compound & space group & lab value & method & atomic volume [Å³ per atom] \\
\hline
MgBe2F6 & Ibam & - & HSE & 13.5 \\
cubic Sc$_{3}$Se$_{3}$S & No. 214 & - & r²SCAN & 22.0 \\
Co2W4O11Te2 & I4/mmm & - & r²SCAN & 15.9 \\
triclinic BiSiAsO$_{5}$ & No. 2 & - & r²SCAN & 18.1 \\
monoclinic La$_{2}$Te$_{3}$O$_{12}$ & No. 15 & - & HSE & 15.3 \\
trigonal Mg$_{10}$(CN$_{2}$)$_{9}$Cl$_{2}$ & No. 164 & - & r²SCAN+rVV10 & 11.6 \\
orthorhombic MnSc$_{3}$Zr$_{4}$N$_{8}$ & No. 21 & - & r²SCAN & 11.7 \\
monoclinic Sc$_{4}$Ti$_{20}$N$_{13}$ & No. 12 & - & r²SCAN & 12.4 \\
BeCN2 & I-42d & - & r²SCAN & 9.4 \\
tetragonal MnSn$_{2}$O$_{6}$ & No. 136 & - & r²SCAN+U & 11.1 \\
tetragonal Zr$_{7}$Ni$_{8}$Sn$_{4}$Sb$_{4}$ & No. 119 & - & r²SCAN+rVV10 & 19.4 \\
orthorhombic Rb$_{7}$Al$_{6}$Si$_{6}$ & No. 69 & - & GGA-PBEsol & 40.2 \\
Ba3In3SnB4N4 & P3m1 & - & r²SCAN & 22.5 \\
K2AgSbS4 & I-4 & K2AgSbS4 (Pnn2): volume 27.04 Å³/atom (diffraction) & r²SCAN+rVV10 & 27.6 \\
orthorhombic LiAlSi$_{2}$N$_{4}$ & No. 61 & - & r²SCAN & 9.8 \\
tetragonal CsBa$_{2}$Sr$_{4}$Ca$_{2}$H$_{5}$S$_{6}$ & No. 139 & - & r²SCAN & 24.4 \\